Simulation summary

## tetragonal AgHgPS4 in I-4, at the lattice parameters of NaHgPS4
HSE06 results
calculated VBM–CBM gap: 2.11 eV
experiment: unstrained AgHgPS4 (Pc): band gap = 2.63 eV (optical band gap)

## B2Al2AsSb3 in Fmm2
r²SCAN results
E_f: 0.16 eV atom⁻¹

## tetragonal MnFe2Al in I4/mmm
HSE06 results
remark: doubtful: the run may have ended in a false, metastable or unconverged electronic or spin state
total magnetic moment per atom: 0.00 μB per atom
experiment: MnFe2Al (L21): saturation moment per atom = 0.395 μB (spontaneous magnetisation at 4.2 or 5 K)

## monoclinic Ca2CdO3 in C2/c
HSE06 results
cell volume per atom: 13.6 Å3/atom

## orthorhombic GeS in Pnma, sheared by +3.6% between the [010] and [001] axes
LDA results
average electron effective mass: 0.29 m_0

## monoclinic TiSeS4 in P2/m, -3.6% (100) biaxial strain
r2SCAN+D3(BJ) results
cell volume per atom: 19.2 Å3/atom

## rhombohedral FeCl2F6 in R-3
OFR2 results
total magnetic moment per atom: 0.22 μB per atom

## Hf2Mo3N4 in P-3m1
WC results
electronic DOS in a window of about ±0.2 eV centered on the Fermi energy: 0.451 states/eV per atom

## orthorhombic MnFe14Si in Cmmm, +2.25% uniaxial deformation along [100], cell otherwise fixed
PBEsol results
average nearest-neighbour interatomic distance: 2.420 Å
minimum first-shell coordination distance d_min of Si: 2.426 Å
longest Si bond length in the first coordination shell: 2.431 Å

## Cs2CeCl6 in P-3m1
PET-OMat-S (machine-learned potential) results
G_VRH: 4.36 GPa
Hill-averaged Young's modulus: 11.28 GPa
elastic stiffness c11: 19.25 GPa
elastic stiffness c12: 6.75 GPa
elastic stiffness c13: 4.37 GPa
elastic stiffness c33: 13.70 GPa

## orthorhombic MnRu3 in Pmmn, +2.4% (001) biaxial strain
TM results
electronic DOS in a window of about ±0.2 eV centered on the Fermi energy: 0.971 states/eV per atom

## Ta2CrWN2 in P21/m
r²SCAN results
electronic DOS in a window of about ±0.4 eV centered on the Fermi energy: 0.295 states/eV per atom

## triclinic C8H7ClO2Ru in P-1, +3% biaxial strain in (001), no Poisson relaxation
rVV10 results
energy relative to the unstrained structure: 1.252 meV atom⁻¹
mean in-plane stress σ∥ (positive = tensile): 0.518 GPa

## tetragonal Rb2TlCl5 in I4mm, at the lattice parameters of Cs2TlCl5
PBEsol results
absorption edge at α = 10 μm⁻¹: 2.903 eV
R at 589 nm: 10.30 %
n(589 nm): 1.945
optical extinction coefficient at a wavelength of 589 nm: 0.000
n(193 nm): 1.998
optical extinction coefficient at a wavelength of 193 nm: 0.252

## hexagonal Fe6GaSn in P-6m2
SevenNet-l3i5 (machine-learned potential) results
elastic stiffness c44: 40.78 GPa
Voigt-Reuss-Hill Poisson ratio ν_VRH: 0.349
vL (polycrystal): 4.766 km/s
transverse elastic wave velocity in the polycrystal: 2.295 km/s
θD from the mean sound velocity: 325.9 K

## triclinic C10H12As2O4 in P-1
r2SCAN+D3(BJ) results
cell volume per atom: 10.7 Å3/atom

## trigonal Zn3As2 in P-3m1
PBEsol results
ρ: 6.406 g/cm3
average nearest-neighbour interatomic distance: 2.563 Å
unit-cell edge length a: 3.961 Å
c lattice constant: 6.601 Å
average distance from the As site to its 7 nearest neighbors: 2.617 Å
experiment: Zn3As2 (phase not stated): density = 5.528 g/cm³ (298 K)

## rhombohedral Sc3Ru4Zn in R-3m
PBEsol results
ρ: 8.265 g/cm3
average nearest-neighbour interatomic distance: 2.639 Å
unit-cell edge length a: 4.412 Å
average Ru-site bond length (first coordination sphere): 2.823 Å

## tetragonal MnCu2Ga in P4/mmm
LDA results
total magnetic moment per atom: 0.00 μB per atom

## monoclinic MnSbS2Br in C2/m, -1% (001) biaxial strain
HSEsol results
total magnetic moment per atom: 1.00 μB per atom

## rhombohedral CsInBr3 in R-3
LDA results
calculated VBM–CBM gap: 0.53 eV

## Ti2Cu3 in P4/nmm, +3.38% shear strain between [100] and [001]
r²SCAN results
electronic DOS in a window of about ±0.2 eV centered on the Fermi energy: 0.341 states/eV per atom
spin polarization around the Fermi energy: -0.71 %
largest single-site spin moment (m_max): 0.363 μB
energy relative to the unstrained structure: 4.129 meV atom⁻¹
shear stress τ: 2.859 GPa

## URuGa in P-62m, +2.25% uniaxial strain along [0001], other dimensions held
PBEsol results
average nearest-neighbour interatomic distance: 2.686 Å
minimum first-shell coordination distance d_min of Ga: 2.607 Å
longest Ga bond length in the first coordination shell: 3.222 Å

## trigonal InMnGaCl6 in P312, ferromagnetic (0001) planes stacked antiferromagnetically
PBEsol results
total magnetic moment per atom: 0.00 μB per atom

## trigonal Pb3Sn3S4Se2 in P3m1, -3% [11-20] uniaxial strain
PBEsol results
energy relative to the unstrained structure: 4.368 meV atom⁻¹
σ (uniaxial, tension positive): -1.816 GPa

## KNaUCl6 in Cm
PBEsol+SOC results
total magnetic moment per atom: 0.18 μB per atom

## hexagonal NaTaO2 in P63/mmc
HSE06 results
calculated Eg^dir: 2.527 eV

## monoclinic Ba3IrO6 in C2/m
r²SCAN results
average electron effective mass: 0.81 m_0

## Mg2Pd2TeSeO12 in C2
PBEsol results
transverse elastic wave velocity in the polycrystal: 3.453 km/s
θD from the mean sound velocity: 516.3 K

## monoclinic PbHg4S3Se2 in C2/m
r²SCAN results
ρ: 9.053 g/cm3
average nearest-neighbour interatomic distance: 2.787 Å
unit-cell edge length a: 13.34 Å
lattice parameter b: 4.038 Å
c lattice constant: 9.839 Å
angle between the a and c axes of the conventional cell: 119.0 deg

## orthorhombic Ba2Sc2O5 in Pbam, P = 4 GPa
r²SCAN results
median optical transition energy: 8.775 eV

## triclinic Ga6AlBN4As4 in P1, +1.5% (001) biaxial strain
vdW-DF2 results
remark: doubtful: the cells may differ in a second way, such as a distortion that only some of them made, so their differences needn't come from the stated change
cell volume per atom: 17.8 Å3/atom